Compound & Space group & System & Method & Remark & Result & lab value \\
\hline
SnSi4C5 & P3m1 & B substituting for C (site 3 of 5), 1 in 15 & MACE-MPA-0 (machine-learned potential) & - & substitution energy E$_{sub}$ 1.57 eV & - \\
ClHg$_{2}$P$_{3}$ & C2/c & (001) surface plane, 3.7 Å thick & PBE+D3 & - & calculated E$_{g}$ (direct) 2.229 eV & - \\
RuPtNi$_{4}$Si$_{6}$ & I$\bar{4}$2m, no. 121 & - & r²SCAN & - & volume per atom 13.4 Å³/atom & - \\
ordered InTe$_{0.5}$Se$_{0.25}$S$_{0.25}$ & P3m1 & - & PBE0 & - & calculated widest gap in the density of states around E$_{F}$ 1.333 eV; calculated E$_{LUMO}$ − E$_{HOMO}$ 1.333 eV & - \\
As$_{7}$Ga$_{8}$S & P$\bar{4}$m2 & distant pair & PBE+D3 & doubtful: it includes the strain energy of another functional's geometry & binding energy E$_{b}$ of the defect pair (negative for attraction) 0.052 eV & - \\
LaFePtSi2 & I-4m2 & (100) surface, 6.1 Å film & GGA-PBE & doubtful & E$_{surf}$ 1.62 J m⁻² & - \\
In4AlAs5 & Cm & - & PET-OMat-S (machine-learned potential) & - & incompressibility 51 GPa & - \\
wurtzite BP & P63mc & (10-10) surface, 13.9 Å film & HSEsol & - & ionisation energy 5.41 eV & - \\
ordered Sr$_{2}$AlTa$_{0.5}$Nb$_{0.5}$O$_{6}$ & I4/mmm & - & GGA-PBEsol & doubtful & directionally averaged hole effective mass (harmonic mean) 1.339 m0 & - \\
fcc Rh & - & substitutional Fe (FeRh), dopant: Fe, 3.7% & GGA-PBEsol & - & DOS near E$_{F}$ (about ±0.4 eV) 1.339 states/eV per atom; spin polarisation of the electronic states near the Fermi level 5.77 %; total magnetization of the cell 2.114 μ_B; maximum local spin moment 2.722 μ_B & - \\
CaGeSi & R3m & (11-20) surface, 5.9 Å film & PBE+D3(BJ) & - & calculated energy gap 0.00 eV & - \\
wurtzite CdTe & P63mc & (10-10) surface, 7.9 Å film & HSE06@PBE & - & EA 3.47 eV & CdTe (F-43m): electron affinity = 4.28 eV (p-type) \\
ordered Ga$_{0.5}$In$_{0.5}$As$_{0.5}$Sb$_{0.5}$ & P3m1 & (11$\bar{2}$0) surface plane, 8.6 Å thick & r²SCAN & - & ionisation energy 5.11 eV & - \\
Cu$_{12}$AlZnBi$_2$ & P-6m2 & Pb$_{Bi}$, 25% Pb-doped & GGA-PBEsol & - & a-axis length 5.473 Å; c-axis length 8.394 Å; mean dopant-site bond length (CN = 12) 2.727 Å; change in average atomic volume -0.565 % & - \\
FeB-type HfSi & - & neutral O interstitial (O$_{\mathrm{i}}$), supercell of 32 atoms, under silicon-rich conditions & SevenNet-0 (machine-learned potential) & - & formation energy -2.40 eV & - \\
Co & Fm$\bar{3}$m & - & optB88-vdW & - & magnetic moment 1.60 μB/atom & saturation moment per atom = 1.7 μB (close-packed cubic) \\
B2 ClK & - & (110) surface plane, 13.2 Å thick & PET-OMAD-S (machine-learned potential) & - & E$_{surf}$ 0.20 J m⁻² & ClK (Fm-3m): surface energy = 0.11 J/m² (298 K) \\
NNb & P$\bar{3}$m1 & O at the N position (ON), 1/18 substitution & GGA-PBEsol & - & DOS near E$_{F}$ (about ±0.4 eV) 0.320 states/eV per atom & - \\
ordered Sn$_{0.25}$Si$_{0.75}$ & Fmm2 & (010) surface plane, 4.8 Å slab, dangling bonds saturated with H & rSCAN & - & ionisation energy 5.20 eV & - \\
Ga6SeS5 & Cm & - & PBE0@PBE & - & calculated E$_{g}$ (direct) 2.776 eV & - \\
LuOs$_{2}$Si$_{2}$ & I4/mmm & (100) surface plane, 4.1 Å thick & GGA-PBE & - & DOS near E$_{F}$ (about ±0.2 eV) 0.969 states/eV per atom & - \\
C$_{3}$Ge$_{3}$Si$_{5}$Sn & Cm & - & GGA-PBE & - & formation enthalpy 0.35 eV atom⁻¹ & - \\
ordered Hf$_{0.5}$Zr$_{0.5}$O$_{2}$ & Pc & (010) surface plane, 10.5 Å thick & GGA-PBEsol & - & E$_{surf}$ 1.53 J m⁻² & - \\
ordered Cs$_{0.5}$Rb$_{0.5}$H & R$\bar{3}$m & (11$\bar{2}$0) surface plane, 10.7 Å thick & PBE+D4 & - & EA 0.95 eV & - \\
NiPt & C2/m & - & GGA-PBEsol & - & DOS near E$_{F}$ (about ±0.4 eV) 1.510 states/eV per atom; spin polarisation of the electronic states near the Fermi level -39.65 %; maximum local spin moment 0.715 μ_B & Ni0.5Pt0.5 (alloy, Fm-3m): ordered moment = 0.28 μB (for Ni, magnetic diffuse neutron scattering) \\
ordered GaSe$_{0.875}$S$_{0.125}$ & Cm & atomically thin sheet, 2 layers thick & PBE+D3(BJ) & - & mean NN distance 2.446 Å; vertical distance between the top and bottom atoms 12.80 Å; mean interlayer spacing ⟨d⟩ 7.940 Å & - \\
Se$_{2}$Ta & P6$_{3}$/mmc & atomically thin sheet, 2 layers thick & optB86b-vdW & - & work function Φ 5.59 eV & Se2Ta (P63/mmc): work function = 5.5 eV (film, 4 layers, in-situ ultraviolet photoemission) \\
Ge$_{2}$Pd$_{3}$SiW$_{3}$ & P$\bar{6}$ & - & GGA-PBEsol & - & mass density 13.05 g/cm³; mean NN distance 2.460 Å; a-axis length 6.231 Å; c-axis length 3.953 Å; mean Ge–neighbor distance (3 nearest neighbors) 2.449 Å; mean Si–neighbor distance (3 nearest neighbors) 2.350 Å & - \\
Ge$_{4}$Hf$_{4}$ScSi$_{4}$Zr$_{3}$ & Cm & - & SevenNet-l3i5 (machine-learned potential) & - & volume per atom 18.2 Å³/atom & - \\
ordered CdTe$_{0.25}$Se$_{0.75}$ & P$\bar{4}$3m & - & r²SCAN & - & frequency of the highest optical mode at Γ in the computed cell 173.2 cm⁻¹; energy of mixing ΔE$_{mix}$ (reference states: CdTe and CdSe, both in space group F$\bar{4}$3m) 11.71 meV atom⁻¹ & - \\
C$_{2}$Si & P3m1 & - & r²SCAN & - & a-axis length 2.930 Å; c-axis length 7.176 Å; mass density 3.244 g/cm³; mean NN distance 1.720 Å; min. internuclear distance 1.540 Å & - \\
chalcopyrite MgP$_{2}$Si & - & (110) surface plane, 8.1 Å thick & GGA-PBE & - & E$_{surf}$ 0.77 J m⁻² & - \\